Crystal, Space group, System, Functional, Remark, Volume per atom [Å3/atom], expt.
NbNi4Ga, "C2/m, #12", "(010) biaxial strain, ε = -1%", DFT (r2SCAN), -, 12.1, -
GaAl2P2Sb, I-4m2, +2% biaxial strain in the (001) plane, PET-OMat-S (machine-learned potential), -, 24.2, -
NbRhSn half-Heusler, -, -, B1WC, -, 19.0, volume = 19.21 Å³/atom (diffraction)
NiCuTe, "P4/nmm, #129", -, HISS, -, 15.8, -
BaYSe2F, "P4/mmm, #123", "(001) biaxial strain, ε = -1%", DFT (r2SCAN), -, 26.7, -
Ba2AuCu, "R3m, #160", [1-100] axis strained uniaxially by +2.4%, hybrid DFT (HSE06), -, 39.6, -
PbCdSn2Sb4, "I-4, #82", "(001) biaxial strain, ε = -0.8%", DFT (PBEsol), -, 37.0, -
V2Rh3, "Immm, #71", at 4 GPa, hybrid DFT (HSE06), -, 13.1, -
ordered Sn0.5Ge0.5O2, "Pmmm, #47", [100] axis strained uniaxially by +1.5%, DFT (r2SCAN), -, 10.8, -
NaAlSbH, "P6_3mc, #186", -, DFT (PBEsol), -, 21.9, -
Y2Cu3Zn, "R-3m, #166", -, N12, -, 17.3, -
dilead trioxide, "P2_1/c, #14", at 16 GPa, SevenNet-0 (machine-learned potential), -, 13.9, Pb2O3 (P21/c) at ambient pressure: volume = 15.28 Å³/atom (diffraction)
ordered AlP0.2As0.8, "I-4m2, #119", -, DFT (PBEsol), -, 22.3, -
Zr3Sc3Ru2Pd4, "I4/mmm, #139", "(110) biaxial strain, ε = +1.6%", SevenNet-l3i5 (machine-learned potential), -, 18.3, -
NaSr2AcTe3Se, "Pm, #6", -, hybrid DFT (HSE06), -, 35.4, -
ordered Ga0.25Al0.75P0.75Sb0.25, "Cm, #8", -, GFN1-xTB (tight binding), -, 22.4, -
Ba2AgAu4Sb3, "P-4m2, #115", -, PBEsol+D3(BJ), -, 24.1, -
AlCd, "P-3m1, #164", 2/2 superlattice, PET-MAD-S 1.6 (machine-learned potential), -, 19.3, -
NbPd, "P4/mmm, #123", -, DFT (r2SCAN), -, 16.1, -
LiScSn2O6, "R3, #146", [0001] axis strained uniaxially by -2.4%, r2SCAN+rVV10, -, 11.2, -
ordered In0.25Ga0.75Sb0.25As0.75, "Pm, #6", -, SevenNet-0 (machine-learned potential), -, 26.6, -
GaAl3N3P, "Amm2, #38", -, PET-OMat-S (machine-learned potential), -, 13.0, -
magnesium telluride, "P4/nmm, #129", -, MACE-MPA-0+D3(BJ) (machine-learned potential), doubtful: it relaxed to a cell whose proportions differ from the given one's by over 8%, 29.3, MgTe (P63mc): volume = 33.00 Å³/atom (diffraction)
ordered Cd0.8Mg0.2S0.8Se0.2, "R3m, #160", -, DFT (PBEsol), -, 24.9, -
CuPt4, "I4/m, #87", "(001) biaxial strain, ε = -0.8%", DFT (r2SCAN), -, 14.6, -
La2RhAuC, "P4/mmm, #123", -, DFT (PBEsol), -, 21.4, -
RuCu3, "I4/mmm, #139", -, DFT (PBEsol), -, 12.0, -
MoVN, "P3m1, #156", -, DFT (LDA), -, 11.1, -
Ta2V2WCr, "P4mm, #99", -, SevenNet-0 (machine-learned potential), -, 15.3, -
MgTi2O4, Fd-3m, -1% uniaxial strain along [001], DFT (r2SCAN), -, 10.8, -
Rb2PdCdHgCl8, "Cm, #8", -, PET-OMat-S (machine-learned potential), -, 30.6, -
Sn4Ge7Si, "P3m1, #156", -, SOGGA, -, 25.9, -